Crystal  Space group  Theory  Result  experiment
Ag₂GeTeS₂  #36  HSE06+D3  theoretical lowest direct bandgap 1.54 eV; mass density 5.49 g/cc; energy above the convex hull of competing phases 68 meV/atom  -
NbS2BrCl  P-1  HSE  theoretical lowest direct bandgap 2.43 eV  -
ordered Mg₀.₂₅Zn₀.₇₅S  #121  HSE  theoretical lowest direct bandgap 3.67 eV  Mg0.25Zn0.75S (alloy, P63mc): band gap 3.95 eV (film, 300 K, optical transmission)
Ag2HgGeTeS3  Cm  HSE  theoretical lowest direct bandgap 0.91 eV; mass density 5.84 g/cc; energy above the convex hull of competing phases 41 meV/atom  -
Al4SiO8  C2/m  HSE  theoretical lowest direct bandgap 6.72 eV; mass density 3.56 g/cc; energy above the convex hull of competing phases 60 meV/atom  Al4SiO8 (2:1 mullite, Pbam): density 3.125 g/cm³ (298 K, X-ray diffraction); Al4SiO8 (mullite, Pbam): band gap 7.7 eV (single crystal, 2:1-mullite)
MgHg₂Se₃ (magnesium mercury selenide)  #44  HSE  theoretical lowest direct bandgap 0.93 eV; theoretical Eg (with SOC) 0.83 eV  -
ordered Mg₀.₂Hg₀.₈Te  #119  HSE  theoretical lowest direct bandgap 0.44 eV  -
AgCd2GaO4  I-42m  HSE  theoretical lowest direct bandgap 1.26 eV; theoretical Eg (with SOC) 1.09 eV; mass density 6.47 g/cc; energy above the convex hull of competing phases 28 meV/atom  -